Computed values

LDA gives LiAlSi [F-43m] a longitudinal speed of sound in a polycrystal of 8.384 km/s, a transverse speed of sound in a polycrystal of 5.259 km/s and an elastic Debye temperature of 674.0 K.

PBEsol predicts that orthorhombic Ni5 Sn1 [Cmmm] has a longitudinal speed of sound in a polycrystal of 5.556 km/s, a transverse speed of sound in a polycrystal of 2.756 km/s and an elastic Debye temperature of 405.4 K.

PBEsol predicts that orthorhombic Ge1 Si11 [Pmm2] has a longitudinal speed of sound in a polycrystal of 8.151 km/s, a transverse speed of sound in a polycrystal of 4.838 km/s and an elastic Debye temperature of 585.1 K.

PBEsol predicts that Mg2Ge2AsP3 [C2] has a longitudinal speed of sound in a polycrystal of 5.593 km/s, a transverse speed of sound in a polycrystal of 2.943 km/s and an elastic Debye temperature of 346.8 K.

PET-MAD-S 1.6 (machine-learned potential) predicts that Al3GaAsSb3 [Pmm2] has a longitudinal speed of sound in a polycrystal of 4.548 km/s, a transverse speed of sound in a polycrystal of 2.615 km/s and an elastic Debye temperature of 285.8 K.

As measured, Ba1 Si2 (Pnma) has a longitudinal speed of sound of 4.1 km/s (measured sound velocity) and a Debye temperature of 260 K. PBEsol predicts that hexagonal Ba1 Si2 [P6/mmm] has a longitudinal speed of sound in a polycrystal of 4.702 km/s, a transverse speed of sound in a polycrystal of 2.639 km/s and an elastic Debye temperature of 302.4 K.

PBEsol gives Ti6PdSn [Pm-3] a longitudinal speed of sound in a polycrystal of 5.710 km/s, a transverse speed of sound in a polycrystal of 2.983 km/s and an elastic Debye temperature of 391.4 K.

PBEsol predicts that Nb6C2N [P312] has a longitudinal speed of sound in a polycrystal of 7.375 km/s, a transverse speed of sound in a polycrystal of 4.048 km/s and an elastic Debye temperature of 563.5 K.

SevenNet-l3i5 (machine-learned potential) predicts that cubic Ni2 Pb1 Sc1 [Fm-3m] has a longitudinal speed of sound in a polycrystal of 3.823 km/s, a transverse speed of sound in a polycrystal of 1.822 km/s and an elastic Debye temperature of 243.4 K.

LDA predicts that cubic Ba1 Pb1 Sr1 [F-43m] has a longitudinal speed of sound in a polycrystal of 2.718 km/s, a transverse speed of sound in a polycrystal of 1.433 km/s and an elastic Debye temperature of 135.2 K.

SG4 gives orthorhombic Be1 S2 Zn1 [Pmc2_1] a longitudinal speed of sound in a polycrystal of 6.503 km/s, a transverse speed of sound in a polycrystal of 3.591 km/s and an elastic Debye temperature of 468.2 K.

PET-MAD-S 1.6+D3(BJ) (machine-learned potential) gives cubic F6 Mg1 Sn1 [Fm-3m] a longitudinal speed of sound in a polycrystal of 6.248 km/s, a transverse speed of sound in a polycrystal of 3.417 km/s and an elastic Debye temperature of 457.9 K.

r2SCAN gives AgPbSb [F-43m] a longitudinal speed of sound in a polycrystal of 2.989 km/s, a transverse speed of sound in a polycrystal of 1.293 km/s and an elastic Debye temperature of 144.0 K.

PBEsol gives Na2YBiTe2Se2 [P2/m] a longitudinal speed of sound in a polycrystal of 3.344 km/s, a transverse speed of sound in a polycrystal of 1.930 km/s and an elastic Debye temperature of 208.1 K.

r2SCAN predicts that monoclinic As1 Mg4 N6 P1 [Cm] has a longitudinal speed of sound in a polycrystal of 8.712 km/s, a transverse speed of sound in a polycrystal of 4.901 km/s and an elastic Debye temperature of 722.4 K.

PBEsol gives Cu2InGaW4O16 [C2] a longitudinal speed of sound in a polycrystal of 5.215 km/s, a transverse speed of sound in a polycrystal of 2.595 km/s and an elastic Debye temperature of 388.8 K.

PET-OMat-S (machine-learned potential) gives NiAl7 [Fm-3m] a longitudinal speed of sound in a polycrystal of 6.206 km/s, a transverse speed of sound in a polycrystal of 2.974 km/s and an elastic Debye temperature of 401.6 K.

MACE-MPA-0 (machine-learned potential) predicts that cubic Mg2 O1 Sc6 [Fm-3m] has a longitudinal speed of sound in a polycrystal of 6.215 km/s, a transverse speed of sound in a polycrystal of 3.279 km/s and an elastic Debye temperature of 394.9 K.

PBEsol predicts that rhombohedral Co1 Ni1 Se2 [R-3m] has a longitudinal speed of sound in a polycrystal of 4.401 km/s, a transverse speed of sound in a polycrystal of 1.988 km/s and an elastic Debye temperature of 259.5 K.

PET-OMAD-S (machine-learned potential) predicts that TiCuAl6 [Fm-3m] has a longitudinal speed of sound in a polycrystal of 6.015 km/s, a transverse speed of sound in a polycrystal of 3.450 km/s and an elastic Debye temperature of 461.5 K.

PBEsol gives In3GaN4 [Cm] a longitudinal speed of sound in a polycrystal of 5.785 km/s, a transverse speed of sound in a polycrystal of 3.029 km/s and an elastic Debye temperature of 414.6 K.

PBEsol gives orthorhombic C1 N1 Ti3 V1 [Imm2] a longitudinal speed of sound in a polycrystal of 8.182 km/s, a transverse speed of sound in a polycrystal of 4.671 km/s and an elastic Debye temperature of 671.2 K.

PBEsol gives monoclinic Ni1 Si1 Ti1 [C2/m] a longitudinal speed of sound in a polycrystal of 6.976 km/s, a transverse speed of sound in a polycrystal of 3.587 km/s and an elastic Debye temperature of 509.0 K.

EAM (force field) predicts that Ti2MoAu [Fm-3m] has a longitudinal speed of sound in a polycrystal of 4.604 km/s, a transverse speed of sound in a polycrystal of 1.977 km/s and an elastic Debye temperature of 255.8 K.

PBEsol predicts that orthorhombic Fe1 Nb1 W1 [Imma] has a longitudinal speed of sound in a polycrystal of 4.969 km/s, a transverse speed of sound in a polycrystal of 2.306 km/s and an elastic Debye temperature of 316.6 K.

PET-OMAD-S (machine-learned potential) gives Ba2ScSnO6 [Fm-3m] a longitudinal speed of sound in a polycrystal of 6.035 km/s, a transverse speed of sound in a polycrystal of 3.369 km/s and an elastic Debye temperature of 461.1 K.

HSE06 predicts that orthorhombic Co4 Ge4 Hf1 Zr1 [Cmmm] has a longitudinal speed of sound in a polycrystal of 5.833 km/s, a transverse speed of sound in a polycrystal of 3.267 km/s and an elastic Debye temperature of 447.7 K.

PBEsol gives tetragonal Se1 Te3 Zr4 [I4mm] a longitudinal speed of sound in a polycrystal of 3.921 km/s, a transverse speed of sound in a polycrystal of 2.230 km/s and an elastic Debye temperature of 259.7 K.

HSE06 predicts that orthorhombic Al2 Ca2 Ga4 Mg1 Zn1 [C222] has a longitudinal speed of sound in a polycrystal of 5.489 km/s, a transverse speed of sound in a polycrystal of 3.417 km/s and an elastic Debye temperature of 410.6 K.

MACE-MPA-0 (machine-learned potential) predicts that cubic Nb1 Pt2 [Fd-3m] has a longitudinal speed of sound in a polycrystal of 4.866 km/s, a transverse speed of sound in a polycrystal of 2.764 km/s and an elastic Debye temperature of 356.8 K.

PBEsol predicts that Ca2PdSn3 [Cm] has a longitudinal speed of sound in a polycrystal of 3.868 km/s, a transverse speed of sound in a polycrystal of 2.043 km/s and an elastic Debye temperature of 233.4 K.

PBEsol gives monoclinic Al1 La2 Zn3 [Cm] a longitudinal speed of sound in a polycrystal of 3.902 km/s, a transverse speed of sound in a polycrystal of 2.241 km/s and an elastic Debye temperature of 266.4 K.